DFT results

MgCd₃S₂Se₂ (No. 166) / LDA (VWN) / near-Fermi-level density of states (DOS, window half-width ≈ 0.2 eV) 0.092 states/eV per atom
Co2FeAl (Fm-3m) / LDA (VWN) / near-Fermi-level density of states (DOS, window half-width ≈ 0.2 eV) 0.347 states/eV per atom / mean Fermi speed 5.098 10⁵ m/s / spin polarisation near the Fermi level 30.41 % / largest on-site spin moment 2.660 μ_B; vs observed: CoFe0.5Al0.5 (Pm-3m): ordered moment 2.68 μB (film, 10 nm, for Fe, 300 K, XMCD sum rules)
AuMg₃Zn₂ (No. 38) / HSE / near-Fermi-level density of states (DOS, window half-width ≈ 0.2 eV) 0.199 states/eV per atom
Nb₂Hf₂GeSi (No. 99) / r²SCAN / near-Fermi-level density of states (DOS, window half-width ≈ 0.2 eV) 0.642 states/eV per atom
VO2 (Fm-3m), on the lattice of CrO2 / SCAN+rVV10 / near-Fermi-level density of states (DOS, window half-width ≈ 0.2 eV) 0.601 states/eV per atom / mean Fermi speed 1.532 10⁵ m/s / spin polarisation near the Fermi level 100 % / largest on-site spin moment 1.151 μ_B
LaCuZnAl2 (I-4m2), on the lattice of LaAuZnAl2 / GGA-PBEsol / near-Fermi-level density of states (DOS, window half-width ≈ 0.2 eV) 0.456 states/eV per atom / Drude ħω_p (rms average over x, y and z) 5.090 eV / bare in-plane plasma frequency ωp,ab 4.907 eV / ωp ∥ c 5.438 eV / bulk resistivity × MFP, directional mean 13.33 10⁻¹⁶ Ω m² / bulk resistivity × MFP, basal plane 14.34 10⁻¹⁶ Ω m²
HfTi₂Mo (No. 71), in the HfTi₂Cr lattice / DFT-LDA / near-Fermi-level density of states (DOS, window half-width ≈ 0.2 eV) 1.115 states/eV per atom / mean Fermi speed 3.195 10⁵ m/s
silver (No. 225), -0.75% isotropic strain within the (110) plane / SCC-DFTB (tight binding) / near-Fermi-level density of states (DOS, window half-width ≈ 0.2 eV) 0.336 states/eV per atom / mean Fermi speed 11.71 10⁵ m/s / elastic strain energy 0.753 meV/atom / average in-plane normal stress (+ tensile, − compressive) -0.875 GPa
MgZn2Al3 (Cmmm) / HSE / near-Fermi-level density of states (DOS, window half-width ≈ 0.2 eV) 0.316 states/eV per atom / G_VRH 25.40 GPa / modulus of elasticity (Hill average) 67.89 GPa / Hill-averaged Poisson ratio 0.336 / longitudinal wave velocity of the polycrystalline aggregate 5.162 km s⁻¹ / vt (polycrystal) 2.563 km s⁻¹
ZrCo3B (Pm-3m) / GAM / near-Fermi-level density of states (DOS, window half-width ≈ 0.2 eV) 0.307 states/eV per atom / G_VRH 127.2 GPa / modulus of elasticity (Hill average) 319.1 GPa / single-crystal elastic constant C11 465.4 GPa / single-crystal elastic constant C12 91.30 GPa / single-crystal elastic constant C44 97.87 GPa
ordered Si₀.₅Ge₀.₁₂₅Sn₀.₃₇₅ (No. 146) / BLYP / near-Fermi-level density of states (DOS, window half-width ≈ 0.2 eV) 0.307 states/eV per atom
Ca₂PdRh (No. 225) / r²SCAN / near-Fermi-level density of states (DOS, window half-width ≈ 0.2 eV) 0.359 states/eV per atom / Drude ħω_p (rms average over x, y and z) 5.516 eV / bulk resistivity × MFP, directional mean 13.53 10⁻¹⁶ Ω m²